DFT results

AFQMC gives sodium metasilicate (Na2SiO3) [#36] (on the r2SCAN structure) a binding energy per atom relative to free atoms of 5.13 eV per atom. vdW-DF3-opt2 gives KAl3(SO4)2(OH)6 [#166] a longitudinal elastic wave velocity of 7.03 km s⁻¹, a transverse acoustic velocity of 4.38 km s⁻¹ and a characteristic Debye temperature Θ of 671 K. vdW-DF2 gives schafarzikite (FeSb2O4) a volume of 17.3 Å³ per atom. In experiments on FeSb2O4 (P42/mbc), the volume is 15.58 Å³/atom (diffraction). vdW-DF3-opt2 predicts that γ-TiAl [P4/mmm] has a μ_spin(Ti) of 0.00 μB. PBE+D3 predicts that tetragonal scheelite bismuth vanadate has a static dielectric constant ε0 of 55.9. In the lab, BiVO4 (C2/c) shows a static permittivity of 68 (polycrystal, microwave measurement at 5 GHz). B3LYP predicts that matlockite-type bismuth oxyiodide (remark: it relaxed far from the starting structure) has a calculated direct gap Eg^dir of 2.92 eV. Experiment gives BiOI (P4/nmm) a smallest direct gap of 1.94 eV (298 K, optical absorption). PET-MAD (a learned potential that was trained on r²SCAN), at its own relaxed structure and not DFT's predicts that α-molybdenum disilicide [#139] has a formation energy from the elements of -0.47 eV per atom. Experimentally, it has a formation enthalpy of -31.48 kcal/mol (298 K). r²SCAN0 predicts that Pr2Te4O11 [C2/c] (on the r2SCAN structure) (remark: 4f levels left out) has a calculated band gap Eg of 5.68 eV. revTPSS predicts that monoclinic zirconia [#14] has a volume of 11.8 Å³ per atom. Experimentally, ZrO2 (P21/c) has a volume of 11.70 Å³/atom (diffraction). vdW-DF-cx gives AsSeI [P21/c] a formation energy from the elements of -0.17 eV per atom. HSE gives chalcopyrite copper gallium diselenide an isotropic modulus of rigidity of 31.2 GPa, a polycrystalline Young's modulus E of 80.8 GPa, a polycrystalline Poisson's ratio ν of 0.294, a C11 of 90.9 GPa, a C12 of 50.9 GPa and a C13 of 52.9 GPa. G₀W₀@HSE06 gives Li2In2SiS6 [#9] (on the r2SCAN structure) a calculated direct gap Eg^dir of 4.10 eV. Experimentally, it has a band gap of 3.61 eV. GGA-PBE gives hcp zinc an isotropic modulus of rigidity of 37.9 GPa, a polycrystalline Young's modulus E of 95.4 GPa, a polycrystalline Poisson's ratio ν of 0.260, a C11 of 168 GPa, a C12 of 44.4 GPa and a C13 of 48.5 GPa. When it is measured, the shear modulus is 36 GPa (hcp, commercial purity), the Young's modulus is 100 GPa (hcp), the Poisson's ratio is 0.25 (rolled), the C11 is 163.68 GPa (single crystal, 295 K), the C12 is 34.2 GPa (single crystal, 298 K, adiabatic) and the C13 is 51.7 GPa (single crystal). r²SCANh gives isoferroplatinum (FePt3) a net magnetization of 1.31 μ_B/atom. As measured, FePt3 (disordered fcc, Fm-3m) has a saturation moment per atom of 1 μB (disordered by cold working, low temperature). revPBE predicts that dolerophanite (copper oxysulfate) has a formation energy from the elements of -0.77 eV per atom. When Cu2O(SO4) (C2/m) is measured, the formation enthalpy is -927.6 kJ/mol, or -1.202 eV/atom (298 K). r²SCAN0 predicts that CrVO4-type indium vanadate (on the r2SCAN structure) has a calculated band gap Eg of 5.80 eV.